Simulation summary

r2SCAN+D3(BJ)-ATM run on Li2InBr3 [P-4m2], at 4 GPa (remark: without LO-TO splitting) finished: top zone-centre optical mode = 463 cm-1
SevenNet-l3i5 (machine-learned potential) run on PbPtO4 [I41md, No. 109] (remark: without LO-TO splitting) finished: top zone-centre optical mode = 619 cm-1
HSE06 hybrid DFT run on KO3 [P21] (remark: doubtful: differences from other cells or methods may come from unequal k-meshes, smearings or other settings; without LO-TO splitting) finished: top zone-centre optical mode = 1143 cm-1
HISS run on ZnLuGaSe2STe [P1, No. 1] (remark: without LO-TO splitting) finished: top zone-centre optical mode = 341 cm-1
DFT (PBEsol) run on MgSbSe2I [C2/m, No. 12], +1.6% uniaxial strain parallel to [100] (remark: without LO-TO splitting) finished: top zone-centre optical mode = 276 cm-1
DFT (PBEsol) run on Ga4NP2As [R3m] (remark: without LO-TO splitting) finished: top zone-centre optical mode = 578 cm-1
r2SCAN meta-GGA run on Ca2MgN2 [C2/m, No. 12] (remark: without LO-TO splitting) finished: top zone-centre optical mode = 572 cm-1
DFT-LDA run on NaBC [P63/mmc, No. 194], +3% biaxial (0001) strain at constant perpendicular cell length (remark: without LO-TO splitting) finished: top zone-centre optical mode = 961 cm-1
PET-MAD-S 1.6 (machine-learned potential) run on In2Ga3As3Bi2 [R3m] (remark: without LO-TO splitting) finished: top zone-centre optical mode = 257 cm-1
PET-OMAD-S (machine-learned potential) run on tetragonal SrCuO2, strained +4.5% in shear between [110] and [001] (remark: without LO-TO splitting) finished: top zone-centre optical mode = 509 cm-1; vs observed: unstrained SrCuO2 (Cmcm): highest zone-centre phonon 580 cm⁻¹ (single crystal, polarized far-infrared reflectivity fit)
r2SCAN meta-GGA run on FeRu3Ga12 [Amm2, No. 38], +1.2% isotropic strain within the (001) plane (remark: without LO-TO splitting) finished: top zone-centre optical mode = 333 cm-1
rev-vdW-DF2 run on zirconium disulfide [P63mc, No. 186], -3% isotropic strain within the (0001) plane (remark: without LO-TO splitting) finished: top zone-centre optical mode = 362 cm-1; vs observed: unstrained ZrS2 (1T trigonal, P-3m1): highest zone-centre phonon 334 cm⁻¹ (300 K, micro-Raman spectroscopy)
WC run on NaAgGa2Te4 [I-4, No. 82], -2.25% isotropic strain within the (001) plane (remark: without LO-TO splitting) finished: top zone-centre optical mode = 213 cm-1
DFT (PBEsol) run on BeAg2GeS4 [I-4, No. 82], strained +2.25% in shear between [110] and [001] (remark: without LO-TO splitting) finished: top zone-centre optical mode = 529 cm-1
Stillinger-Weber (force field) run on Zn5S4Te [I-4] (remark: without LO-TO splitting) finished: top zone-centre optical mode = 453 cm-1
DFT (PBEsol) run on ScGaAl2N4 [P3m1], -1% uniaxial strain along [0001] (remark: without LO-TO splitting) finished: top zone-centre optical mode = 763 cm-1
HSE06 hybrid DFT run on Sc2AlTl [Fm-3m, No. 225] (remark: without LO-TO splitting) finished: top zone-centre optical mode = 237 cm-1
DFT (PBEsol) run on LiRhF4 [Cmmm], -1.2% uniaxial strain along [010] (remark: without LO-TO splitting) finished: top zone-centre optical mode = 560 cm-1
r2SCAN+D3(BJ) run on Pt5S3Se5Te2 [P3m1], at 2 GPa (remark: without LO-TO splitting) finished: top zone-centre optical mode = 314 cm-1
DFT (PBEsol) run on AuSnAs [P3m1] (remark: without LO-TO splitting) finished: top zone-centre optical mode = 136 cm-1
HSE06 hybrid DFT run on TiPb [Cmcm, No. 63] (remark: without LO-TO splitting) finished: top zone-centre optical mode = 268 cm-1
rVV10 run on ordered In0.5Al0.5Cl3 [C2, No. 5], +0.5% isotropic strain within the (001) plane (remark: without LO-TO splitting) finished: top zone-centre optical mode = 346 cm-1
rVV10 run on selenium dioxide [Pmc21, No. 26] (remark: without LO-TO splitting) finished: top zone-centre optical mode = 856 cm-1
r2SCAN meta-GGA run on Cs2PbZn2Se3S [Cm] (remark: without LO-TO splitting) finished: top zone-centre optical mode = 244 cm-1
r2SCAN meta-GGA run on Heusler ScCu2In [Fm-3m, No. 225], +2% biaxial (001) strain at constant perpendicular cell length (remark: without LO-TO splitting) finished: top zone-centre optical mode = 224 cm-1
PET-OMat-S (machine-learned potential) run on CaSnSSe [Pmm2] (remark: without LO-TO splitting) finished: top zone-centre optical mode = 182 cm-1
DFT (PBEsol) run on HfPbO4 [Pmmm] (remark: without LO-TO splitting) finished: top zone-centre optical mode = 718 cm-1
N12 run on Na2ZnSiSe4 [I-42m] (remark: without LO-TO splitting) finished: top zone-centre optical mode = 417 cm-1
r2SCAN+D3(BJ) run on magnesium gallium selenide [R-3m, No. 166], cell parameters taken from MgAl2Se4 (remark: without LO-TO splitting) finished: top zone-centre optical mode = 332 cm-1
DFT (PBEsol) run on CaIn2PbBr6 [R3], -3% uniaxial strain along [0001] (remark: without LO-TO splitting) finished: top zone-centre optical mode = 182 cm-1
r2SCAN meta-GGA run on Cs2CaCl2I2 [I4/mmm, No. 139], +3% uniaxial strain parallel to [100] (remark: without LO-TO splitting) finished: top zone-centre optical mode = 252 cm-1
vdW-DF3-opt2 run on Ga4PAsSb2 [Pmm2, No. 25], +1.5% axial strain along [010] at fixed cross-section (remark: without LO-TO splitting) finished: top zone-centre optical mode = 308 cm-1